First-principles data

When a Tl substitutional on In (Tl_In) (site 2 of 2) in ordered Y3In0.75Al0.25 in #123 (1 out of 6) is calculated with r²SCAN, the substitution energy is 0.39 eV.

When a (100)-oriented Sr2CoOsO6 surface in #87 (t_film = 5.5 Å) is calculated with GGA-PBEsol (remark: doubtful), the density of states within about 0.2 eV of the Fermi energy is 0.399 states/eV per atom, the spin polarisation near the Fermi level is -74.23 % and the highest spin moment of any atom is 2.212 μ_B.

When an Ir substitutional on Ge (Ir_Ge) (site 3 of 3) in triclinic CaGe2O5 (1 out of 8) is calculated with r2SCAN+rVV10, the total magnetic moment per cell is 1 μ_B and the highest spin moment of any atom is 0.436 μ_B.

When ThZrTiO6 in #8 is calculated with r²SCAN, the average volume per atom is 13.8 Å³/atom.

We ran RS-DDH on Sr2CaMoO6 in #14 and found that its computed largest spacing between adjacent energy levels near the Fermi level is 4.414 eV and its computed gap between the highest occupied and lowest unoccupied levels is 4.414 eV. Measurements on it find a band gap of 2.7 eV (powder, diffuse reflectance).

When a freestanding sheet of ordered Hf0.75Ti0.25SSe in #6 (2 layers thick) is calculated with rev-vdW-DF2, the VBM depth below vacuum is 5.84 eV.

When BaMg2P2O8 in R-3 is calculated with r²SCAN, the enthalpy of formation is -2.97 eV/atom.

When Ag2Cu2TeO6 in C2/m is calculated with HSE (remark: not the ground state), the enthalpy of formation is -0.66 eV/atom.